## monoclinic WO3 (P21/c), -1% uniaxial strain along [100]
PET-OMAD-S (machine-learned potential) results
E_strained − E_unstrained: 0.030 meV atom⁻¹
applied uniaxial stress (σ > 0 for tension): -0.292 GPa

## ZnAuAlO₄ (#160), external pressure of 8 GPa
GGA-PBEsol results
a-axis lattice constant: 3.279 Å
unit cell dimension c: 24.57 Å
crystal density: 7.697 g/cm³
mean distance to the closest neighbouring atom: 1.927 Å
shortest O–X distance (X in the first shell): 1.854 Å
longest center-to-vertex distance in the O coordination polyhedron: 2.118 Å

## Zn₂ZrTiO₆ (#12), under biaxial strain of +2% in the (001) plane
HSEsol results
computed smallest direct gap: 4.154 eV

## ZrMoSe3Te (P3m1), -2.4% biaxial strain in the (0001) plane
LDA results
electronic density of states near the Fermi level (within about 0.2 eV): 0.549 states/eV per atom

## ferrous chloride (#12), lattice fixed to that of MnCl₂
rSCAN results
net magnetization: 0.00 μB/atom
expt.: unstrained FeCl2 (R-3m): saturation moment per atom 1.467 μB (single crystal, in a saturating field, 4.2 K, saturation magnetisation above the metamagnetic transition)

## TlAlF4 (P4/mmm), +1.5% uniaxial strain along [001]
LDA results
E_strained − E_unstrained: 0.752 meV atom⁻¹
applied uniaxial stress (σ > 0 for tension): 1.280 GPa

## NaVO₂ (#12), under biaxial strain of +1% in the (001) plane
vdW-DF results
net magnetization: 0.00 μB/atom

## Ta₄VCN₄ (#8), [001] axis strained by +3%, remaining dimensions unchanged
PET-MAD-S 1.6 (machine-learned potential) results
E_strained − E_unstrained: 15.54 meV atom⁻¹
applied uniaxial stress (σ > 0 for tension): 15.02 GPa

## B27 iron monoboride, non-spin-polarized
revPBE results
mean atomic volume: 7.9 Å³ per atom
expt.: FeB (Pnma): volume 8.23 Å³/atom (300 K, diffraction)

## cubic double perovskite BYNO
GGA-PBE results
mean atomic volume: 15.4 Å³ per atom
expt.: volume 14.99 Å³/atom (diffraction)

## H₂FeO₂, atomically thin sheet, in-plane εxx = εyy = +1%
WC results
minimum optical phonon frequency ω_min at the Γ point (imaginary modes negative): 244.5 1/cm

## W2MoReS8 (Pmm2)
LDA results
electronic density of states near the Fermi level (within about 0.4 eV): 0.232 states/eV per atom

## La3Ti2AlO9 (P-3m1), +3% shear strain between [0001] and [11-20]
GGA-PBEsol results
electronic density of states near the Fermi level (within about 0.4 eV): 0.323 states/eV per atom
DOS spin polarization near EF: 12.11 %
largest on-site spin moment: 0.350 μB

## TiBiFe2O6 (R3), +4.5% biaxial strain in the (0001) plane
SevenNet-l3i5 (machine-learned potential) results
mean atomic volume: 12.5 Å³ per atom

## paraelectric lithium niobate
GGA-PBEsol results
remark: doubtful: it includes the strain energy of another functional's geometry
heat of formation: -2.53 eV/atom
expt.: LiNbO3 (hexagonal, R3c): formation enthalpy -1365.2 kJ/mol (298 K)

## Al₄Te₂SeS (#156), lattice fixed to that of Ga₄Te₂SeS
PBE+D3(BJ) results
elastic stiffness constant C33: 41.14 GPa
elastic stiffness constant C44: 13.24 GPa